formula, space group, case, functional, remark, result, experimental value
orthorhombic Ti2LuKO6, Amm2, -, r2SCAN, -, hole effective mass (harmonic mean over directions) 1.458 m_e, -
hexagonal ZrHfCN, P-6m2, -, PBE, -, lattice parameter a 3.223 Å; cell parameter along the c axis 11.04 Å; crystal density 9.891 g/cm3; average nearest-neighbor distance 2.289 Å; smallest first-neighbour distance of carbon 2.267 Å; d_max from C to its first coordination shell 2.342 Å, -
trigonal ZnCdMgO3, P3m1, -, PBEsol, without LO-TO splitting, highest Γ-point phonon frequency 589 cm^-1, -
tetragonal HgCdS2, P-4m2, (001) in-plane biaxial strain of -0.75%, MACE-MPA-0 (machine-learned potential), without LO-TO splitting, highest Γ-point phonon frequency 259 cm^-1, -
tetragonal ScGaInSb3, I4mm, -, MACE-MPA-0 (machine-learned potential), -, V/N 27.5 Å^3/atom, -
Nb6AlBi, Pm-3, -, optB88-vdW, -, calculated energy gap 0.00 eV, -
monoclinic Al6MoTi, C2/m, -, r2SCAN, -, lattice parameter a 9.231 Å; unit-cell parameter b 3.775 Å; cell parameter along the c axis 7.623 Å; crystal density 4.193 g/cm3; average nearest-neighbor distance 2.679 Å; conventional unit cell angle β 114.3 degrees, -
tetragonal HgAg2I4, I-4, -, PBE, -, V/N 40.3 Å^3/atom, volume 36.01 Å³/atom (diffraction)
cubic Ag2Co, Fm-3m, -, SevenNet-0 (machine-learned potential), -, V/N 18.4 Å^3/atom, -
trigonal Cd3SeTe2, P3m1, -, Stillinger-Weber (force field), -, V/N 31.8 Å^3/atom, -
rock-salt InP, -, -, r2SCAN, -, electronic DOS in a window of about ±0.2 eV centered on the Fermi energy 0.492 states/eV per atom, -
trigonal InNa2ClBr2, P3m1, -, PET-MAD-S 1.6 (machine-learned potential), -, Voigt–Reuss–Hill shear modulus 10.59 GPa; polycrystalline Young's modulus (Hill) 27.34 GPa; elastic tensor component C11 33.68 GPa; elastic tensor component C12 12.72 GPa; elastic tensor component C13 17.27 GPa; elastic tensor component C33 34.88 GPa, -
MoSTe, P63mc, -, PBE+D3(BJ), -, V/N 20.3 Å^3/atom, -
FeB-type LaSi, Pnma, pressurized to 1 GPa, PET-OMat-S (machine-learned potential), -, V/N 25.3 Å^3/atom, LaSi (Pnma) at ambient pressure: volume 25.16 Å³/atom (diffraction)
trigonal Mo2SSe2Te, P3m1, (0001) in-plane biaxial strain of -1.6%, GW (G0W0@PBE), -, calculated energy gap 0.93 eV, -
LiNbO3-type ZnGeO3, R3c, (0001) in-plane biaxial strain of -2%, PBE+D3, -, V/N 9.7 Å^3/atom, -